Simulation summary

## Mg8S7Se [P3m1], -1% uniaxial strain along [1-100]
r2SCAN meta-GGA results
calculated bandgap energy: 3.20 eV

## CoPd3Ni2 [C2/m], -4.5% uniaxial strain along [001]
DFT (PBEsol) results
calculated bandgap energy: 0.00 eV

## Ba$_{2}$ZrTiO$_{6}$ (barium zirconium titanium oxide) [P4/mmm, No. 123], +2% biaxial strain in the (001) plane
r2SCAN meta-GGA results
calculated bandgap energy: 2.49 eV
lab value: unstrained Ba2ZrTiO6 (alloy, Pm-3m): band gap 3.3 eV (diffuse reflectance)

## MgZn$_{3}$S$_{4}$ (magnesium zinc sulfide) [P3m1, No. 156], +2% biaxial strain in the (0001) plane
HSEsol results
calculated bandgap energy: 3.36 eV
lab value: Zn0.75Mg0.25S (alloy, P63mc): band gap 3.95 eV (film, 300 K, optical transmission)

## GaNbC$_{2}$ (gallium niobium carbide) [P6$_{3}$mc, No. 186]
HSE06 hybrid DFT results
calculated bandgap energy: 0.72 eV

## CdHgZnS$_{3}$ (cadmium mercury zinc sulfide) [P3m1, No. 156]
GW (G0W0@PBE) results
calculated bandgap energy: 1.05 eV

## Mg$_{3}$ZnO$_{4}$ (magnesium zinc oxide) [Pm-3m, No. 221], +1% biaxial strain in the (001) plane
HSE06@PBE results
calculated bandgap energy: 3.87 eV

## In2PAs [P-4m2], at 2 GPa
HSE06 hybrid DFT results
calculated bandgap energy: 1.14 eV

## Mg$_{3}$SSe$_{2}$ [I-4m2, No. 119]
PBE0@PBE results
calculated bandgap energy: 4.43 eV

## ZnSiN$_{2}$ [P3m1, No. 156]
PBE0@PBE results
calculated bandgap energy: 2.77 eV

## K$_{2}$TaNbO$_{6}$ (potassium tantalum niobium oxide) [Amm2, No. 38]
HSE06@PBE results
calculated bandgap energy: 3.69 eV
lab value: KTa0.5Nb0.5O3 (alloy): band gap 3.6 eV

## Au-Cd compound AuCd [Pnma, No. 62]
DFT (PBE) results
calculated bandgap energy: 0.00 eV